First-principles data

With HSE06 hybrid DFT, we obtain for trigonal ordered CaHg0.5Zn1.5O3 in #156 a V/N of 14.7 Å3/atom. Calculations on ScAg3As2O8 in C2/m (+3% uniaxial strain along [010]) with r2SCAN meta-GGA yield a V/N of 13.5 Å3/atom. Calculations on trigonal BaMgAg2V2O8 in #147 with r2SCAN meta-GGA yield a V/N of 13.5 Å3/atom. Calculations on tetragonal HfLiNi in #107 with r2SCAN meta-GGA yield a V/N of 15.1 Å3/atom. Calculations on tetragonal NaAgMgSiTe4 in #82 with DFT (PBEsol) yield a V/N of 32.0 Å3/atom. With r2SCAN meta-GGA, we obtain for rhombohedral BaIrNiCu in #160 a V/N of 21.0 Å3/atom. Calculations on MgTlBi in F-43m with r2SCAN meta-GGA yield a V/N of 30.1 Å3/atom. Calculations on tetragonal ScPd2Cu in #123 with DFT-LDA yield a V/N of 14.1 Å3/atom. Calculations on hexagonal KCaScF6 in #174 with DFT-LDA yield a V/N of 11.5 Å3/atom. With r2SCAN meta-GGA, we obtain for hexagonal ZrNi2Zn3 in #191 a V/N of 14.0 Å3/atom. With r2SCAN meta-GGA, we obtain for LiGaC in F-43m (remark: doubtful: two programs disagree under PBEsol) a V/N of 10.1 Å3/atom. Calculations on rhombohedral CsScSe2 in #166 with r2SCAN-L yield a V/N of 29.1 Å3/atom. With DFT (PBEsol), we obtain for monoclinic Bi2Ti4O11 (bismuth tetratitanate) in #12 a V/N of 12.1 Å3/atom. As measured, it has a volume of 12.24 Å³/atom (diffraction). With r2SCAN meta-GGA, we obtain for monoclinic Na2Li2ZrO4 in #12 a V/N of 12.0 Å3/atom. With DFT (PBEsol), we obtain for orthorhombic ordered Sc0.25In0.5Al0.25N in #38 (pressure: 8 GPa) a V/N of 13.1 Å3/atom. With PET-OMAD-S+D3(BJ) (machine-learned potential), we obtain for monoclinic InAl3Ga2N6 in #8 (-1.5% isotropic strain within the (001) plane) a V/N of 11.1 Å3/atom. With DFT-LDA, we obtain for trigonal CsKBiF6 in #156 a V/N of 16.5 Å3/atom. Calculations on triclinic SrCuAgGeSSe3 in #1 with r2SCAN meta-GGA yield a V/N of 23.8 Å3/atom. Calculations on rhombohedral LuGaB2O6 in #148 with PET-OMAD-S (machine-learned potential) yield a V/N of 10.0 Å3/atom. With DFT (PBEsol), we obtain for Mg2CdO3 in I4/mmm a V/N of 10.9 Å3/atom. Calculations on rhombohedral LaNiO3 in #167 with HISS (remark: doubtful) yield a V/N of 11.2 Å3/atom. In the lab, it shows a volume of 11.25 Å³/atom (diffraction). Calculations on α-NSe with HSE06+D3(BJ) yield a V/N of 17.3 Å3/atom. With DFT-LDA, we obtain for monoclinic Sr2Ta2O7 (strontium pyrotantalate) in #12 a V/N of 17.1 Å3/atom. Experimentally, Sr2Ta2O7 (Cmc21) has a volume of 13.84 Å³/atom (diffraction). With DFT (PBEsol), we obtain for trigonal InB3N3As in #156 a V/N of 12.1 Å3/atom.